Formula  Symmetry  Functional  Remark  ω<sub>max</sub>(Γ) [cm⁻¹]  experimental value
LiAlF4  P21/c  r²SCAN+rVV10  without LO-TO splitting  718  -
arsenolite (As<sub>4</sub>O<sub>6</sub>)  -  DFT-r2SCAN  without LO-TO splitting  790  As4O6 (P21/c): highest zone-centre phonon = 814 cm⁻¹ (Raman)
triclinic Bi<sub>3</sub>Te<sub>2</sub>Cl<sub>10</sub>  P-1, no. 2  r²SCAN+rVV10  without LO-TO splitting  309  -
1T-ZrS<sub>2</sub>  P-3m1, no. 164  r²SCAN+rVV10  without LO-TO splitting  328  highest zone-centre phonon = 335 cm⁻¹ (Raman at room temperature)
monoclinic Ac(CN<sub>2</sub>)Cl  P2<sub>1</sub>/m, no. 11  DFT-r2SCAN  without LO-TO splitting  2061  -
monoclinic CdSbSe<sub>2</sub>I  C2/m, no. 12  DFT-r2SCAN  without LO-TO splitting  220  -
Ti2O3(C2O4)  C2/m  r²SCAN+rVV10  without LO-TO splitting  1705  -
triclinic Te<sub>7</sub>O<sub>12</sub>F<sub>4</sub>  P1, no. 1  DFT-r2SCAN  without LO-TO splitting  797  -
tetragonal KLi<sub>2</sub>BAs<sub>2</sub>  I4/mmm, no. 139  r²SCAN+rVV10  without LO-TO splitting  1030  -
cubic KCaF<sub>3</sub>  Pm-3m, no. 221  r²SCAN+rVV10  without LO-TO splitting  456  -
HgTiO3  R3c  r²SCAN+D4  without LO-TO splitting  774  -
rhombohedral RhBO<sub>3</sub>  R-3c, no. 167  DFT-r2SCAN  without LO-TO splitting  1299  -
orthorhombic ordered Rb<sub>0.5</sub>Na<sub>0.5</sub>ZnP  Pmma, no. 51  r²SCAN+rVV10  without LO-TO splitting  363  -
ScAlO3  C2/m  DFT-r2SCAN  without LO-TO splitting  789  -
rhombohedral Tl<sub>3</sub>ScF<sub>6</sub>  R-3, no. 148  DFT-r2SCAN  without LO-TO splitting  489  -
cubic LiSrF<sub>3</sub>  Pm-3m, no. 221  DFT-r2SCAN  without LO-TO splitting  494  -
NbWO5(ClO2)  P-1  r²SCAN+rVV10  without LO-TO splitting  979  -
LuOCl  P4/nmm  DFT-r2SCAN  without LO-TO splitting  590  -
orthorhombic Li<sub>2</sub>HgSCl<sub>2</sub>  Cmc2<sub>1</sub>, no. 36  r²SCAN+rVV10  without LO-TO splitting  392  -
trigonal Ti(SeO<sub>3</sub>)<sub>2</sub>  P-3, no. 147  r²SCAN+rVV10  without LO-TO splitting  924  -
Dion–Jacobson RbBiNb<sub>2</sub>O<sub>7</sub>  -  DFT-HSE06  without LO-TO splitting  976  -
tetragonal CaMg<sub>2</sub>AsN  P4/mmm, no. 123  DFT-r2SCAN  without LO-TO splitting  504  -
monoclinic PdAsP  Cc, no. 9  r²SCAN+rVV10  without LO-TO splitting  399  -
monoclinic Li<sub>2</sub>TiWO<sub>6</sub>  Pc, no. 7  DFT-r2SCAN  without LO-TO splitting  953  -
cubic Tl<sub>3</sub>YF<sub>6</sub>  Fm-3m, no. 225  DFT-HSE06  without LO-TO splitting  492  -
orthorhombic AgC<sub>4</sub>N<sub>3</sub>  Fdd2, no. 43  DFT-r2SCAN  without LO-TO splitting  2303  -
B-Ta<sub>2</sub>O<sub>5</sub>  C2/c, no. 15  DFT-r2SCAN  without LO-TO splitting  958  -
trigonal Mg<sub>3</sub>In<sub>2</sub>N<sub>4</sub>  P-3m1, no. 164  DFT-r2SCAN  without LO-TO splitting  669  -
cubic TaRuAs  F-43m, no. 216  DFT-r2SCAN  without LO-TO splitting  244  -
monoclinic NaSH·H<sub>2</sub>O  Cc, no. 9  DFT-r2SCAN  without LO-TO splitting  3306  -
Na2HfSe3  C2/m  r²SCAN+rVV10  without LO-TO splitting  226  -
orthorhombic ordered Rb<sub>0.5</sub>Li<sub>0.5</sub>Cl  Cmcm, no. 63  DFT-r2SCAN  without LO-TO splitting  381  -